First-principles data

formula	symmetry	case	theory	remark	result	measured
orthorhombic NbMo2Pt2Al4	No. 21	under 4 GPa	r²SCAN	-	mean atomic volume 15.2 Å³ per atom	-
monoclinic ZrMnO4	No. 14	-	r²SCAN	-	average Zr-site bond length (6 nearest neighbors) 2.086 angstrom	-
monoclinic Ga3Al2As4Sb	No. 8	-	PBEsol	-	formation energy per atom -0.30 eV atom⁻¹	-
paramontroseite VO2	-	+1% axial strain in the [001] direction	HSE06	doubtful	theoretical electronic band gap 0.82 eV	unstrained VO2 (monoclinic M1, P21/c): band gap = 0.6 eV
rhombohedral CdAl2SiO6	No. 146	-	r²SCAN	-	electron band mass 0.39 mₑ	-
orthorhombic Y4SiPTeSe	No. 74	C2/m atomic arrangement with 100% mixed pairs	r²SCAN	-	ρ 5.045 g/cm3; mean nearest-neighbour (NN) spacing 2.902 angstrom; cell parameter a 8.312 angstrom; b lattice parameter 11.79 angstrom; cell length c 8.347 angstrom	-
MgAu2Al	Fm-3m	-	LDA	-	near-Fermi-level density of states (DOS, window half-width ≈ 0.2 eV) 0.254 states/eV per atom	-
rhombohedral NaLaTl2I6	No. 146	-	optPBE-vdW	-	formation energy per atom -1.44 eV atom⁻¹	-